Q: What does DFT-PBEsol give for Au3Sn (Fm-3m) (remark: doubtful)?
A: The mean carrier speed at the Fermi energy is 10.50 10⁵ m/s.

Q: What does MACE-MPA-0+D3(BJ) (machine-learned potential) give for Ba3ZrTi2O9 (#38)?
A: The cell volume per atom is 14 Å^3/atom.

Task: estimate the rVV10 result for AuO2 (P42/mnm) (remark: doubtful).
Answer: density ρ 10.21 g/cm3

Q: What does SevenNet-0 (machine-learned potential) give for ordered Hf0.25Zr0.75O2 (#38)?
A: The cell volume per atom is 12 Å^3/atom.

Q: What does PET-OMAD-S (machine-learned potential) give for Pb2ZnS2Se (#156)?
A: The heat of formation is -0.5 eV/atom.

Task: estimate the MACE-MPA-0 (machine-learned potential) result for ordered K0.5Li0.5NbO3 (#146) (remark: without LO-TO splitting).
Answer: highest optical phonon frequency at Γ 748 cm-1

Task: estimate the HSE06@PBE result for CsLaNF (R3m) (+3% uniaxial strain along [11-20], other dimensions held).
Answer: calculated bandgap 2.4 eV

Q: What does DFT-PBE give for a two-dimensional structure of Sn3Se5S (biaxial strain ε∥ = -1%)?
A: The average electron effective mass is 0.34 m₀.

Task: estimate the PBE+D3(BJ) result for Sb2Se3 (#58).
Answer: cell volume per atom 26 Å^3/atom
As measured, Sb2Se3 (Pnma) has a volume of 26.92 Å³/atom (diffraction).

Q: What does RPBE give for Mg6SnAs (#38)?
A: The mean density of states in a window of roughly ±0.2 eV centred on EF is 0.374 states/eV per atom.

Q: What does HSE06@PBE give for Sr2SiCO6 (#155) (+2% equibiaxial strain in (0001))?
A: The calculated minimum direct band gap is 5.118 eV.

Task: estimate the HSE06@PBE result for a two-dimensional structure of GaSe.
Answer: calculated minimum direct band gap 3.118 eV